First-principles data

AgO3Pt (Cmmm)
functional: HSE06
net magnetization: 0.0 μ_B/atom

MoNbS4Tl4 (Pm), wavelength: 633, thickness: 10
functional: r2SCAN, for the best-conducting or the mean polarisation
lowest plasmon energy ħω_p (highest-conductivity or averaged polarization): 8.91 eV

AsS3Tl3 (R3m)
functional: r2SCAN+rVV10
electron effective mass for density of states calculations: 0.40 m0
smallest principal value of the conduction-band effective mass tensor: 0.39 m0
electron effective mass in the heaviest direction: 0.45 m0
splitting between the lowest and next conduction bands at the conduction band minimum: 1.16 eV
hole density-of-states effective mass: 1.38 m0
minimum eigenvalue of the hole effective-mass tensor: 0.38 m0

CuPt-ordered GaAs0.5P0.5 (R3m), start: r²SCAN
functional: GW (G0W0@r2SCAN)
theoretical bandgap energy: 2.0 eV
measured: GaAs0.5P0.5 (alloy, F-43m): band gap 2.0 eV (300 K)

Ba2CuHg (Fm-3m)
functional: r2SCAN
net magnetization: 0.0 μ_B/atom

C2MgN2S2 (Pm)
functional: HSE06, on the structure from r2SCAN, of the electrons alone, at long wavelengths
birefringence Δn calculated with HSE06: 0.542
n_HSE06: 1.815

AsISe (Pna21)
functional: r2SCAN+rVV10
average volume per atom: 30 Å^3/atom
measured: AsISe (P21/c): volume 30.09 Å³/atom (diffraction)

anti-CdI2-type Ti2O (P-3m1)
functional: r2SCAN+rVV10
free-carrier plasma frequency along the direction where it is highest: 4.80 eV
largest minus smallest principal plasma frequency: 1.60 eV

Si4Th3 (P-4m2)
functional: anisotropic Eliashberg theory in PBEsol
Tc (aniso. Eliashberg): 2.3 K

Li2BeSbH (R3m)
functional: a calculation of effective masses (r2SCAN on HSE06's structure, without spin-orbit coupling)
averaged hole mass from the r2SCAN meta-GGA: 0.43 m0
electron effective mass for density of states calculations: 1.18 m0
smallest principal value of the conduction-band effective mass tensor: 0.36 m0
electron effective mass in the heaviest direction: 0.56 m0
splitting between the lowest and next conduction bands at the conduction band minimum: 1.01 eV
hole density-of-states effective mass: 2.62 m0

F7Li3OV2 (Cm)
functional: r2SCAN+U
ρ: 3.15 g cm⁻³
formation energy ΔEcp relative to the most competing phases: 63 meV/atom

Ba3ZnNb2O9 (P-3m1)
functional: r2SCAN
ion-clamped dielectric constant: 4.73
min. optical phonon freq. (Γ point): 96 cm-1
highest optical phonon frequency for q → 0 including the nonanalytic term: 787 cm-1
average frequency of the IR-active modes: 146 cm-1